Simulation summary

Crystal, Space group, System, experimental value, Method, Remark, Result
IrTe2, P-3m1, -, -, r2SCAN+rVV10, -, formation energy -0.3 eV per atom
Cs2F4Mg, I4/mmm, -, -, r2SCAN+rVV10, -, cell volume per atom 18 Å3/atom
LaTe2Tl, R-3m, -, -, r2SCAN+rVV10, -, formation energy -1.3 eV per atom
lautite (AsCuS), Pnma, -, "AsCuS (lautite, Pna21): density = 4.9 g/cm³ (measured)", r2SCAN meta-GGA, -, crystal density 4.90 g/cc; decomposition energy ΔEd (compound minus competing phases) -12 meV/atom; atomisation energy per atom 3.48 eV per atom
AsBi3O36Ta12, Cm, (010) slab, -, r2SCAN meta-GGA, -, surface energy per unit area 1.0 J m⁻²
ZrOSe, P213, -, -, r2SCAN meta-GGA, -, magnetic moment per atom 0.0 μB/atom
La2Pd3Au4, Cmcm, -, -, r2SCAN meta-GGA, -, formation energy -0.8 eV per atom
Cu2O7Sr4, Cmmm, (110) slab, -, r2SCAN meta-GGA, -, surface energy per unit area 0.6 J m⁻²
Ba6HORb2Sb5, I4/mcm, -, -, r2SCAN+rVV10, -, crystal density 4.93 g/cc; decomposition energy ΔEd (compound minus competing phases) 16 meV/atom; atomisation energy per atom 3.58 eV per atom
GeNi8Si7, P-1, -, -, r2SCAN meta-GGA, -, B0 176 GPa
Ba3Bi2Pd, Pnma, -, -, HSE06 hybrid DFT, -, calculated direct band gap 0.63 eV
B2 SbSc, -, -, "SbSc (Fm-3m): formation enthalpy = -224 kJ/mol (298 K, direct synthesis calorimetry)", r2SCAN+rVV10, -, formation energy -0.7 eV per atom
Bi3Sr2, Pnna, (110) slab, -, r2SCAN meta-GGA, -, surface energy per unit area 0.4 J m⁻²
HfTe2, Fd-3m, (100) surface, -, "PET-MAD, on structures that it relaxed and DFT didn't", "on (100), nearest to Hf and Te", machine-learned force field (MLFF) energy of side-by-side H2 dissociation products at MLFF-optimized geometries 0.38 eV
K3Li12O16RbSi4, I4/m, -, -, r2SCAN meta-GGA, -, cell volume per atom 11 Å3/atom
AgBiTe, C2/m, compare: mixture, -, RPBE, -, electronic band gap from the Hammer–Hansen–Nørskov (RPBE) functional 0.09 eV
Cu16Cd7CrSn8Te16S16, Fmm2, -, -, r2SCAN+rVV10, -, shear modulus of elasticity 20 GPa; elastic modulus 55 GPa
β-AuTi3, Pm-3n, spin polarization neglected, AuTi3 (Pm-3n): volume = 16.54 Å³/atom (diffraction), r2SCAN meta-GGA, -, cell volume per atom 16 Å3/atom
Zr2N2S, P-3m1, -, -, "the study of doping limits (r2SCAN+rVV10, against HSE06's band edges)", -, "p-type doping limit above the VBM 0.10 eV; upper limit of the Fermi level under n-type doping, measured down from the CBM -1.34 eV"
Ag2GeS4Zn, Pmn21, -, -, G0W0@r2SCAN (with r2SCAN's spin-orbit coupling added), -, "calculated Eg^dir (G0W0+SOC) 2.03 eV; calculated Eg,dir − Eg (G0W0+SOC) 0.00 eV"
AgIn2Y, I4/mmm, -, -, r2SCAN+rVV10, -, crystal density 7.83 g/cc; decomposition energy ΔEd (compound minus competing phases) 4 meV/atom; atomisation energy per atom 3.68 eV per atom; Fermi-level density of states 0.30 per eV per atom
MnCo3Ga4, P4/mmm, -, -, r2SCAN meta-GGA, -, B0 147 GPa
O3Rb2Ti, Cmce, -, -, r2SCAN meta-GGA, -, formation energy -2.6 eV per atom
CoSn, P6/mmm, -, -, r2SCAN meta-GGA, -, formation energy E_f of the most favorable swap defect between two different elements 3.48 eV
Ag6O8SSi, I41/amd, -, -, r2SCAN meta-GGA, -, magnetic moment per atom 0.0 μB/atom
Al2Ta, I41/amd, (114) slab, -, r2SCAN meta-GGA, -, surface energy per unit area 1.6 J m⁻²
Al2S5SeZn3, R3, -, -, G0W0@r2SCAN, -, "calculated minimum direct gap minus fundamental gap from G0W0, excluding exciton binding 0.03 eV"
Nb2O11Sb4, P-1, -, -, r2SCAN meta-GGA, -, cell volume per atom 15 Å3/atom
AlAs3Ba3, Cmce, -, -, HSE06 hybrid DFT, -, calculated band gap Eg 1.2 eV
wolframite InO4Ta, P2/c, -, -, HSE06 hybrid DFT, -, calculated band gap Eg 5.4 eV
FeMn4Sn3, P-31m, -, -, r2SCAN meta-GGA, -, maximum magnetic moment on an individual atom 3.81 μ_B; μ0M 1.39 T; Fermi-level spin polarization magnitude 24 %; FM stabilisation energy against the most favourable competing order 23 meV per magnetic atom
Fe3Si, Fm-3m, (111) surface, -, r2SCAN meta-GGA, -, surface energy per unit area 2.4 J m⁻²